Calculations on Ca2PN3 [Cmc21, No. 36] with M06-2X yield a computed band gap of 5.80 eV.
With HSE06 hybrid DFT, we obtain for NiAuTe [P4/nmm, No. 129] a computed band gap of 0.00 eV.
Calculations on delafossite PdCoO2 [R-3m] (+2.4% shear strain between [11-20] and [0001]) with PBEsol+DMFT yield a computed band gap of 0.00 eV. Experimentally, unstrained PdCoO2 (R-3m) has a band gap of 0 eV (a metal, no gap).
Calculations on NaBiHf2O6 [Imm2, No. 44] (under uniaxial strain of -2% in the [001] direction) with HSE06 hybrid DFT yield a computed band gap of 4.16 eV.
Calculations on ZrZn2Sb [I-4m2, No. 119] with HSE06 hybrid DFT yield a computed band gap of 0.00 eV.
Calculations on ordered Mg0.5Cd0.5Te [P-4m2, No. 115] (ε_biax = +2.4% in the (001) plane, all other strains zero) with GW (G₀W₀@r2SCAN) yield a computed band gap of 2.46 eV.
Calculations on wurtzite AlN [P63mc] (+4.5% shear strain between [1-100] and [11-20]) with HSE06 hybrid DFT yield a computed band gap of 5.60 eV. In the lab, unstrained AlN (hexagonal, P63mc) shows a band gap of 5.9 eV (293 K).
With DD-RSH-CAM+SOC, we obtain for Ga2Al5P7 [R3m, No. 160] a computed band gap of 2.22 eV.
With vdW-DF3-opt2, we obtain for NbW3S2Se6 [P3m1, No. 156] a computed band gap of 0.00 eV.
Calculations on In2Ga6Se7S [P3m1, No. 156] ((0001) plane strained biaxially by +0.5%) with r2SCAN+D3(BJ) yield a computed band gap of 1.09 eV.
With HSE06 hybrid DFT, we obtain for W4V2CN5 [P3m1, No. 156] a computed band gap of 0.00 eV.
With DD-RSH-CAM, we obtain for Na2Bi2O2SSe [P4mm] (+1.5% uniaxial strain along [001], other dimensions held) a computed band gap of 1.90 eV.
With BLYP, we obtain for FeIr4 [I4/m, No. 87] (remark: not the ground state) a computed band gap of 0.00 eV.
With HSE06 hybrid DFT, we obtain for SrSn3Te3Se [Amm2, No. 38] a computed band gap of 0.47 eV.
With HSE06 hybrid DFT, we obtain for AlIn2AuO6 [P-1] a computed band gap of 3.42 eV.
With HSE06 hybrid DFT, we obtain for BaAu2BAs [I4mm, No. 107] a computed band gap of 0.00 eV.
With r2SCAN meta-GGA, we obtain for CaPdAgSi2 [I-4m2, No. 119] a computed band gap of 0.00 eV.
Calculations on rock-salt calcium oxide (+1.6% axial strain along [110] at fixed cross-section) with HSE06 hybrid DFT yield a computed band gap of 5.27 eV. In experiments on unstrained CaO (Fm-3m), the band gap is 6.9 eV (direct, from optical data).
With rSCAN, we obtain for Sc2CH2 [P-3m1, No. 164] (lattice parameters set to Sc2CF2 values) a computed band gap of 0.00 eV.
With DD-RSH-CAM, we obtain for Rb3K3OTe2 [Fmm2, No. 42] a computed band gap of 2.94 eV.
Calculations on LaCoP [I41md, No. 109] with WC yield a computed band gap of 0.00 eV.
Calculations on LiAl2BiO6 [R3, No. 146] with QSGW yield a computed band gap of 3.90 eV.
Calculations on SrAgO2 [P4/mmm, No. 123] (+1.6% axial strain along [001] at fixed cross-section) with HISS yield a computed band gap of 0.00 eV.
Calculations on KInC2O6 [R-3, No. 148] ((0001) plane strained biaxially by +0.8%) with HSE06 hybrid DFT yield a computed band gap of 5.34 eV.
Calculations on Mg2NaAlTe4 [I-42m, No. 121] with GGA-PBEsol yield a computed band gap of 2.15 eV.
With B1WC, we obtain for GaPO4 [I-4] a computed band gap of 6.71 eV. When GaPO4 (P3121) is measured, the band gap is 7.1 eV.
With B1WC, we obtain for ZnMoO4 [I41/a] (at 4 GPa) a computed band gap of 2.82 eV. As measured, ZnMoO4 (P2/c) has an optical gap of 3.17 eV (at an unstated temperature, by optical absorption, on a powder of microcrystals).
With DFT-LDA, we obtain for V3Mo3Al2C4 [P3m1, No. 156] (lattice parameters set to Ta3Mo3Al2C4 values) a computed band gap of 0.00 eV.
With r2SCAN+D3(BJ), we obtain for ScSb2Se2S2Br [C2/m, No. 12] (under uniaxial strain of -2% in the [010] direction) a computed band gap of 1.53 eV.
Calculations on Cd2SSe [P-4m2] with B3LYP yield a computed band gap of 1.90 eV.
With SOGGA, we obtain for NaHgBiBr3Cl3 [P1, No. 1] a computed band gap of 2.82 eV.
Calculations on Ga2NAs [P3m1] with SCAN yield a computed band gap of 0.00 eV.